Calculated properties

We ran GGA-PBEsol on a nitrogen atom occupying an oxygen lattice site in Ca6In2O (Fm-3m, no. 225) (1-in-4 replacement) and found that its substitution energy is 3.15 eV.
When a neutral Zn-on-Bi antisite (4-fold site) in Ca2MgZnBi4 (I-4m2) (32-atom cell, from the pure elements) is calculated with r2SCAN+rVV10, the ΔE_f is 1.91 eV.
We ran BLYP on CdSe4Sn3(110) (P4/mmm, no. 123) (11.8 Å thick film) (remark: doubtful: it includes the strain energy of another functional's geometry) and found that its surface energy γ is 0.09 J m-2.
When a free-standing 2D crystal of GeI4Pb (C2/m, no. 12) (2-layer-thick film) is calculated with HSE, the CBM depth below vacuum is 3.67 eV.
Experimentally, AgInO2 (R-3m) has an optical gap of 1.9 eV (optical onset). We ran HSE on delafossite AgInO2 (R-3m, no. 166) and found that its calculated width of the largest electronic gap close to E_F is 1.624 eV and its calculated gap between the highest occupied and lowest unoccupied levels is 1.624 eV.
We ran HSE on Ga substituting for B in Al2BAs3 (I-4m2) (1 in 5) and found that its calculated width of the largest electronic gap close to E_F is 1.765 eV and its calculated gap between the highest occupied and lowest unoccupied levels is 1.765 eV.
When the (10-10) surface of MgSc2Hf (R-3m) (9.2 Å film) is calculated with optPBE-vdW, the work function is 3.57 eV.
When an iron atom occupying an aluminum lattice site in chalcopyrite AgAlTe2 (1-in-8 replacement) is calculated with r²SCAN, the unit-cell parameter a is 6.367 Å, the unit-cell edge length c is 12.09 Å, the mean dopant-site bond length (CN = 4) is 2.603 Å and the volume change per atom is -0.331 %.
We ran r²SCAN on the (001) surface of Ge2Si (C2) (12.1 Å film, hydrogen-capped) and found that its VBM depth below vacuum is 5.26 eV.
We ran DFT-LDA on neutral antisite selenium on the tin sublattice (next to 4 S and 2 Se) in S6Se2Sn3V (Cm, no. 8) (24-atom simulation cell, with respect to the elemental phases) (remark: doubtful: it includes the strain energy of another functional's geometry) and found that its ΔE_f is 1.57 eV.
We ran HSE on AuC2CuV4(11-20) (P-6m2, no. 187) (4.3 Å thick film) and found that its work function is 4.14 eV.
We ran r²SCAN on a neutral manganese vacancy in MnZnZr2 (P4/mmm, no. 123) (32-atom simulation cell) and found that its average displacement of first-nearest-neighbor atoms away from the defect site is 0.003 Å and its displacement d_max of the most displaced host atom is 0.066 Å.
When a lead atom occupying an arsenic lattice site (8-fold site) in As3PTa2 (C2/m, no. 12) (1-in-18 replacement) is calculated with r²SCAN, the electronic density of states near the Fermi level (within about 0.4 eV) is 0.203 states/eV per atom.
We ran r²SCAN on MoNbTiZn(110) (P4mm, no. 99) (6.9 Å thick film) and found that its calculated VBM–CBM gap is 0.00 eV.
When a ruthenium atom occupying a copper lattice site (site 1 of 3) in C3Cu2S3 (P-1, no. 2) (1-in-8 replacement) is calculated with r²SCAN, the unit-cell parameter a is 3.914 Å, the unit-cell parameter b is 8.200 Å, the unit-cell edge length c is 8.450 Å, the mean dopant-site bond length (CN = 4) is 2.269 Å and the volume change per atom is 1.345 %.
When Ni5Pd(11-20) (P-6m2, no. 187) (3.8 Å thick film) is calculated with HISS (remark: doubtful: it includes the strain energy of another functional's geometry), the surface energy γ is 1.17 J m-2.
We ran rVV10 on an iron atom occupying a platinum lattice site (site 2 of 2) in Pt4S10Sn (P-1, no. 2) (1-in-8 replacement) and found that its substitution energy is 0.44 eV.
We ran PBEsol+DMFT on Nb substituting for W (next to 6 Te) in W2STe3 (P-3m1) (8.33% Nb) and found that its largest paramagnetic-state d-shell local moment at long times is 0.116 μ_B and its max. d-shell μ_inst is 1.736 μ_B.
We ran GGA-PBEsol on Al5Cd7Mn2 (C2, no. 5) and found that its magnetic moment per atom is 0.25 μB per atom.
When AsPd14Zn (Amm2, no. 38) is calculated with optB86b-vdW, the electronic density of states near the Fermi level (within about 0.4 eV) is 1.139 states/eV per atom.
When TiW4 (I4/m) is calculated with PET-MAD-S 1.6 (machine-learned potential), the G_VRH is 103.6 GPa, the VRH-averaged elastic modulus E is 266.7 GPa, the C11 is 340.9 GPa, the C12 is 141.2 GPa, the C13 is 139.9 GPa and the C33 is 355.1 GPa.
We ran HSE on Hf2NZr (Cmmm, no. 65) and found that its electronic density of states near the Fermi level (within about 0.4 eV) is 0.360 states/eV per atom.
We ran r²SCAN on the (10-10) surface of GaAl2N3 (P31m) (14.1 Å film) and found that its VBM depth below vacuum is 6.04 eV.
We ran GGA-PBEsol on a (110)-cut slab of Fe4Ge (ca. 9 Å thick, outermost iron exchanged for cobalt) and found that its electronic density of states near the Fermi level (within about 0.2 eV) is 0.960 states/eV per atom, its spin polarization P close to the Fermi level is -37.22 % and its highest spin magnetic moment among all atomic sites is 2.552 μ_B.
When an yttrium atom occupying a zirconium lattice site (site 2 of 3) in As2Sb2TiZr3 (P3m1, no. 156) (1-in-12 replacement) is calculated with MS-PBEl, the substitution energy is -0.34 eV.
When the (010) surface of PdPt3Ge2 (Pmc21) (15.2 Å film) is calculated with optB88-vdW, the electronic density of states near the Fermi level (within about 0.2 eV) is 0.293 states/eV per atom.
When the (0001) surface of CoAl3 (P63/mmc) (7.5 Å film) is calculated with r2SCAN+rVV10, the electronic density of states near the Fermi level (within about 0.2 eV) is 0.568 states/eV per atom.
We ran HSE on In5S2SeTe2(11-20) (R-3m, no. 166) (6.2 Å thick film) and found that its calculated VBM–CBM gap is 0.00 eV.
When As3Ga7N2P2 (P1, no. 1) is calculated with HSE, the calculated width of the largest electronic gap close to E_F is 1.133 eV and the calculated gap between the highest occupied and lowest unoccupied levels is 1.133 eV.
We ran HSE on the (100) surface of Sc2AlSi2 (P4/mbm) (16.4 Å film) (remark: doubtful: it includes the strain energy of another functional's geometry) and found that its surface energy γ is 1.54 J m-2.
When a (0001)-cut slab of Li (ca. 15 Å thick, outermost lithium exchanged for manganese) is calculated with r2SCAN+SOC, the magnetic moment per atom is 1.48 μB per atom.
We ran HSE on Al3IrNb2(10-10) (P63/mmc, no. 194) (4.5 Å thick film) (remark: doubtful) and found that its electronic density of states near the Fermi level (within about 0.2 eV) is 0.793 states/eV per atom.